Computed values

When Fe1 Mn3 Ni4 [I4/mmm] is calculated with DFT (PBEsol), the magnetization M is 2.01 Bohr magnetons per atom.
When ordered Sn0.1Ge0.3Si0.6 [I-4m2] is calculated with GFN1-xTB (tight binding), the modulus of rigidity (Hill average) is 33.67 GPa, the Hill Young's modulus EH is 88.21 GPa, the second-order elastic constant C11 is 127.6 GPa, the second-order elastic constant C12 is 44.93 GPa, the second-order elastic constant C13 is 60.82 GPa and the second-order elastic constant C33 is 108.0 GPa.
In experiments on Li (Im-3m), the bulk modulus is 12.4 GPa (from measured elastic constants). When Sm-type Li is calculated with MEAM (force field), the bulk modulus B is 14 GPa.
When PbLaAlS4 [P21/m] (on the lattice of BaLaAlS4) is calculated with r2SCAN meta-GGA, the average nearest-neighbor distance is 2.398 Å and the mean bond length between the Pb site and its 8 nearest neighbours is 3.304 Å.
When S2 Se2 Sn1 Zr1 [C2/m] is calculated with optB88-vdW (remark: without LO-TO splitting), the highest optical phonon frequency at Γ is 297 cm⁻¹.
We ran DFT (PBEsol) on Cd2 Ge3 O8 [C2/m] (uniaxial strain ∥ [100]: -2.4%) and found that its calculated minimum direct energy gap is 1.756 eV.
When As1 B2 Bi1 [R3m] is calculated with r2SCAN+SOC, the E_f is 0.50 eV per atom.
We ran r2SCAN meta-GGA on Co1 Mo3 Pt4 [Cmm2] and found that its Debye temperature ΘD from the average sound velocity is 340.9 K.